Calculated properties

Nb2CrMn [Fm-3m] was studied in DFT-PBEsol, where its mean density of states in a window of roughly ±0.2 eV centred on EF equals 0.786 states/eV per atom and its mean magnitude of the group velocity on the Fermi surface equals 4.040 10⁵ m/s.
Within DFT-r2SCAN, a Te atom occupying a P lattice site in ZrIrP [Pnma] (sublattice concentration 1/8) is found to have a length of lattice vector a of 6.593 angstrom, a b-axis length of 3.873 angstrom, a lattice constant c of 7.456 angstrom, an average of the 9 shortest interatomic distances from the doping site of 2.762 angstrom and a ΔV/V (per-atom volumes) of 3.191 %.
Cd3Zn2S5 [C2] was studied in DFT-HSE06, where its computed band gap equals 2.5 eV.
The (101) surface of TaCu [P4/nmm] (10.4 Å film) was studied in DFT-HSE06, where its computed band gap equals 0.0 eV.
Within DFT-r2SCAN, In3Au6BiSb2 [Cm] is found to have an average volume per atom of 24 Å^3/atom.
Within DFT-HSE06, a Mn atom occupying a Hf lattice site in cubic Hf3N4 (8.33% Mn-doped) (remark: doubtful: the moment doesn't fit the electron count, so bands are partly filled on this k-mesh) is found to have a computed largest energy gap near the Fermi level of 0.627 eV, a computed energy separation between the highest filled and lowest empty states of 0.000 eV, a cell spin magnetic moment of 3.75 Bohr magnetons and a highest spin magnetic moment among all atomic sites of 3.752 Bohr magnetons. Measurements on undoped Hf3N4 (I-43d) find a band gap of 1.8 eV (at an unstated temperature, by x-ray absorption and emission).
Within DFT-HSE06, a Ga atom occupying a Zn lattice site in FrZnAs [P-6m2] (sublattice concentration 1/12) is found to have a ΔE_sub of 0.8 eV.
Within LDA+U, a Cd atom occupying a Ti lattice site in BaTiO3 [Amm2] (sublattice concentration 1/8) (remark: doubtful) is found to have a cell spin magnetic moment of 0.269 Bohr magnetons and a highest spin magnetic moment among all atomic sites of 0.037 Bohr magnetons.